Calculations on C5H8BrIN2OS (space group P-1) with rVV10 yield an atomic volume of 12.9 Å³ per atom. Experimentally, it has a volume of 13.41 Å³/atom (294 K, diffraction). With SevenNet-0 (machine-learned potential), we obtain for Mg3Al2P4 (space group C2/c) (at 6 GPa) an atomic volume of 18.6 Å³ per atom. Calculations on C<sub>2</sub>H<sub>8</sub>INOGe (space group P-1) (4.5 GPa) with vdW-DF2 yield an atomic volume of 10.6 Å³ per atom. With PBEsol, we obtain for Co<sub>4</sub>IrAl<sub>5</sub> (space group P4/mmm) an atomic volume of 11.7 Å³ per atom. With LDA, we obtain for bcc Li an atomic volume of 18.8 Å³ per atom. In the lab, it shows a volume of 21.61 Å³/atom (293 K, diffraction). Calculations on Ca<sub>6</sub>Cd<sub>2</sub>N (space group Fm-3m) (under biaxial strain of +1% in the (111) plane) with BEEF-vdW yield an atomic volume of 30.0 Å³ per atom. Calculations on PtCd<sub>4</sub> (space group Ccce) with r2SCAN yield an atomic volume of 23.9 Å³ per atom. Calculations on MgZnMo2N4 (space group P-3m1) (-1.2% uniaxial strain along [0001]) with PET-OMat-S (machine-learned potential) yield an atomic volume of 9.9 Å³ per atom.